First-principles data

With GGA-PBE, we obtain for ScInGa₂O₆ in R3 (remark: doubtful) a m_h* (harmonic average over directions) of 2.078 m0.
Calculations on PtNi₃SiGe₃ in Pm (-1.6% biaxial strain in the (001) plane) with GGA-PBE yield a DOS within ~0.2 eV of E_F of 0.340 states/eV per atom, a ΔE vs. the undeformed cell of 5.364 meV/atom and a mean in-plane stress σ_∥ (positive = tensile) of -3.824 GPa.
With GGA-PBE, we obtain for AgTe in Pnma (-1.2% biaxial strain in the (001) plane) a m_h* (harmonic average over directions) of 0.682 m0, a ΔE vs. the undeformed cell of 1.413 meV/atom and a mean in-plane stress σ_∥ (positive = tensile) of -0.685 GPa.
Calculations on VTiO4 in Cmmm with PET-OMat-S (machine-learned potential) yield a minimum optical phonon frequency ω_min at the Γ point (imaginary modes negative) of -89.52 cm⁻¹.
Calculations on ordered W₀.₂₅Mo₀.₇₅Te₂ in Pmm2 with r2SCAN+rVV10 (remark: doubtful) yield an average electron effective mass of 0.51 m0.
Calculations on LiTi₃O₄ in Cmmm (at 20 GPa) with GGA-PBE yield a volume of 8 Å³ per atom.
With r²SCAN, we obtain for tetragonal zirconium trialuminide a volume of 17 Å³ per atom. In the lab, it shows a volume of 17.28 Å³/atom (diffraction).
With GGA-PBE, we obtain for NiCu₂ in I4/mmm (-0.8% biaxial strain in the (001) plane) (remark: doubtful) a DOS within ~0.2 eV of E_F of 0.669 states/eV per atom.
With GGA-PBE, we obtain for iron monoxide in Fm3̄m (+4.5% uniaxial strain along [111], other dimensions held) a DOS within ~0.2 eV of E_F of 0.722 states/eV per atom, an average electron speed at the Fermi level of 2.718 10⁵ m/s, a spin polarization P close to the Fermi level of -98.96 %, a largest single-site spin moment (m_max) of 3.747 Bohr magnetons, a ΔE vs. the undeformed cell of 14.40 meV/atom and a uniaxial tensile stress (negative in compression) of 9.665 GPa. When FeO (Fm-3m) is measured, the ordered moment is 4.03 μB (for Fe, for the composition Fe₀.₉₉O, at 8 K, by neutron diffraction, on a powder).
With r²SCAN, we obtain for ordered Nb₀.₅Ta₀.₅C in P4/mmm a DOS within ~0.2 eV of E_F of 0.326 states/eV per atom, an average electron speed at the Fermi level of 8.988 10⁵ m/s, a G_VRH of 234.9 GPa, a modulus of elasticity (Hill average) of 568.2 GPa, an elastic stiffness c11 of 621.2 GPa and an elastic stiffness c12 of 234.7 GPa.
Calculations on CsZnFeF6 in Imma with r²SCAN yield a net magnetization of 0.0 μ_B/atom.
Calculations on wurtzite InP in P63mc with GGA-PBE (remark: without LO-TO splitting) yield a highest phonon wavenumber at q = 0 (without LO–TO splitting) of 316 cm⁻¹. In experiments on InP (zinc blende (B3), F-43m), the highest zone-centre phonon is 306.9 cm⁻¹ (confocal micro-Raman).
Calculations on CdZnMo2O8 in P2 (+1.6% biaxial strain in the (100) plane, other dimensions held) with PBE0@PBE yield a calculated energy gap of 4.8 eV.
With GGA-PBEsol, we obtain for lithium gallium disulfide in P4̄m2 a total-energy difference E − E(ordered Pmn21) of -75.44 meV/atom.
Calculations on scandium orthoaluminate in R3c (at 6 GPa) with rigid-ion Morse (force field) yield a minimum optical phonon frequency ω_min at the Γ point (imaginary modes negative) of 242.0 cm⁻¹.
Calculations on body-centered cubic aluminium (at 2 GPa) with r²SCAN yield a volume of 16 Å³ per atom. Measurements on Al (Fm-3m) at ambient pressure find a volume of 16.41 Å³/atom (diffraction).